First-principles data

Within PBEsol, TaPd₆Zn [P4/mmm] is found to have an E_f of -0.50 eV/atom. Cr₃Mn [Cmcm] was studied in r²SCAN (remark: doubtful: it includes the strain energy of another functional's geometry), where its E_f equals 0.34 eV/atom. Within SG4, PbZnTe₂ [R3m] (remark: doubtful: it includes the strain energy of another functional's geometry) is found to have an E_f of -0.14 eV/atom. Within r²SCAN, LiCd2GaTe4 [I-42m] is found to have an E_f of -0.66 eV/atom. TaSi₅CGe₅ [P3m1] was studied in r²SCAN, where its E_f equals 0.40 eV/atom. Within optB88-vdW, La₃Se₄ [R3̄m] is found to have an E_f of -1.98 eV/atom. Experiment gives La3Se4 (I-43d) a formation enthalpy of -1340 kJ/mol (298 K). Mg2Zn3S2O3 [P1] was studied in HSE06, where its E_f equals -1.61 eV/atom. CaMgAg₃AuIn₂ [R3̄m] was studied in rMS-RPBEl (remark: doubtful: it includes the strain energy of another functional's geometry), where its E_f equals -0.30 eV/atom.